Simulation summary

copper selenite [P-1] was studied in rVV10 (remark: not the ground state), where its highest spin moment of any atom equals 0.590 μ_B. Experimentally, CuSeO3 (P21/c) has an ordered moment of 0.73 μB (for Cu, the larger of two copper sites' moments, at 1.5 K, by neutron diffraction, on a powder and a single crystal).